First-principles data

## Nb3Ru5Ni4 (space group Pmmm), -2% biaxial strain in the (100) plane
WC results
N(E) within ~0.4 eV of EF: 0.842 states/eV per atom

## C13H11Br2N2Sb (space group Cm)
PET-MAD-S 1.6 (machine-learned potential) results
mean atomic volume: 13.2 Å3/atom
expt.: volume = 12.23 Å³/atom (120 K, diffraction)

## YNi4B (space group P6/mmm), at 10 GPa
DFT-LDA results
N(E) within ~0.4 eV of EF: 0.534 states/eV per atom

## tetragonal HfO4Sn (space group P-4m2)
HSE06 hybrid DFT results
calculated VBM–CBM gap: 3.29 eV

## monoclinic F6In2V (space group C2/m), ferromagnetic order
r2SCAN meta-GGA results
maximum atom-resolved spin moment: 1.089 μB

## triclinic LaO6RuSr2 (space group P-1)
WC results
E_form: -2.44 eV/atom

## rhombohedral B4CCl6O (space group R3m), +1.5% [11-20]/[0001] shear strain
TASK results
remark: doubtful
reciprocal of the direction-averaged inverse hole effective mass: 5.333 m0

## cubic O7Sc2Sn2 (space group Fd-3m)
rigid-ion Morse (force field) results
mean atomic volume: 12.2 Å3/atom

## RbCuScF6 (space group P312), on the lattice of RbCuAlF6
HSE06 hybrid DFT results
net spin moment: 0.11 μB/atom

## monoclinic AlIn2O6Sc (space group C2/m)
SCAN results
reciprocal of the direction-averaged inverse hole effective mass: 1.352 m0

## triclinic O11Sb4Ta2 (space group P-1), (001)-plane biaxial strain: -1.5%
r2SCAN meta-GGA results
remark: doubtful
average electron effective mass: 1.50 m0

## trigonal Hg3Mg3SSe5 (space group P3m1)
PET-MAD-S 1.6 (machine-learned potential) results
softest optical mode frequency at q = 0 (negative if unstable): 20.73 cm-1

## tetragonal MoTa6W (space group I4/mmm), (110)-plane biaxial strain: -0.5%
DFT (PBEsol) results
calculated VBM–CBM gap: 0.00 eV

## triclinic C10H8Cl2AuI2N2 (space group P-1)
HSE06+D3(BJ) results
remark: doubtful: it includes the strain energy of another functional's geometry
E_form: -0.02 eV/atom

## monoclinic BiSb3Y4 (space group P2/c)
HSE06 hybrid DFT results
N(E) within ~0.4 eV of EF: 0.089 states/eV per atom

## tetragonal Ba2GeSiSr2 (space group P-4m2)
HSE06 hybrid DFT results
calculated VBM–CBM gap: 0.54 eV

## Cd4ZnHgTe6 (space group P1)
SevenNet-0+D3(BJ) (machine-learned potential) results
mean atomic volume: 33.6 Å3/atom

## rhombohedral CsO3RbSn2 (space group R-3m)
r2SCAN meta-GGA results
reciprocal of the direction-averaged inverse hole effective mass: 0.264 m0

## orthorhombic C4H11NO2S (space group Pmn21)
evGW0@r²SCAN results
calculated VBM–CBM gap: 9.34 eV

## rhombohedral AlLa2Rh3 (space group R-3m)
HSE06 hybrid DFT results
softest optical mode frequency at q = 0 (negative if unstable): 84.34 cm-1

## monoclinic AgAlSc4Zn2 (space group C2)
DFT (PBEsol) results
N(E) within ~0.4 eV of EF: 0.808 states/eV per atom
energy relative to the ordered R-3m structure: 0.548 meV per atom

## Cd6S5Te (space group C2)
Stillinger-Weber (force field) results
mean atomic volume: 26.2 Å3/atom

## Pb2Ge3Se5 (space group R-3m)
r2SCAN meta-GGA results
E_form: -0.33 eV/atom

## trigonal C4MoSiTi2 (space group P3m1), biaxially strained by -3% in the (0001) plane, cell otherwise fixed
HSE06 hybrid DFT results
calculated VBM–CBM gap: 0.00 eV